PbZn4S3Se2 in C2/m was studied in PET-OMAD-S (machine-learned potential), where its V/N equals 19.1 Å³/atom.

Within r2SCAN meta-GGA, In1 Pd3 Zn2 in P4/mmm (-3.6% [100] uniaxial strain) is found to have a V/N of 15.1 Å³/atom.

La1 Zn5 in F-43m was studied in BEEF-vdW, where its V/N equals 19.9 Å³/atom. Measurements on La1 Zn5 (P6/mmm) find a volume of 18.36 Å³/atom (296 K, diffraction).

Within MEAM (force field), V2Pd3 in I4/mmm (-1.5% uniaxial strain along [110]) is found to have a V/N of 14.4 Å³/atom.

Within r2SCAN meta-GGA, MnRh2In in P4/mmm (+2% biaxial strain in the (001) plane) is found to have a V/N of 15.6 Å³/atom.

As3 Pb1 Pd4 Sr2 in P-4m2 ((110) biaxial strain, ε = -2.25%) was studied in rVV10, where its V/N equals 21.9 Å³/atom.

Nb5CuAl4 in P4/mmm (-0.8% biaxial strain in the (110) plane) was studied in PET-OMat-S (machine-learned potential), where its V/N equals 16.6 Å³/atom.

Within SevenNet-0 (machine-learned potential), Ag5 V1 in P2/m (external pressure of 6 GPa) is found to have a V/N of 16.5 Å³/atom.

Within r²SCAN+rVV10, Co3 Ge3 Pd1 Si1 in Cm is found to have a V/N of 13.3 Å³/atom.

Within PET-MAD-S 1.6 (machine-learned potential), Al1 In1 N5 Sc3 in R3m ((10-10) biaxial strain, ε = -0.75%) is found to have a V/N of 10.8 Å³/atom.

Sr3Cr2O8 in R-3m was studied in r2SCAN meta-GGA, where its V/N equals 13.9 Å³/atom. In experiments on it, the volume is 13.89 Å³/atom (diffraction).

C4 Ta3 Zr1 in C2/m was studied in DFT (PBEsol), where its V/N equals 11.3 Å³/atom.

Within r2SCAN meta-GGA, Cu1 Ga1 Mg4 in I422 (external pressure of 4 GPa) is found to have a V/N of 17.7 Å³/atom.

Within DFT (PBEsol), TiPdGe in P-62m (+0.8% uniaxial strain along [0001]) is found to have a V/N of 15.3 Å³/atom. Experimentally, unstrained TiPdGe (P-62m) has a volume of 15.52 Å³/atom (293 K, diffraction).

Within DFT (PBEsol), TaNbB4 in Pmmm is found to have a V/N of 9.1 Å³/atom.

Within MACE-MPA-0 (machine-learned potential), BaAg2SnSSe3 in Cm is found to have a V/N of 28.0 Å³/atom.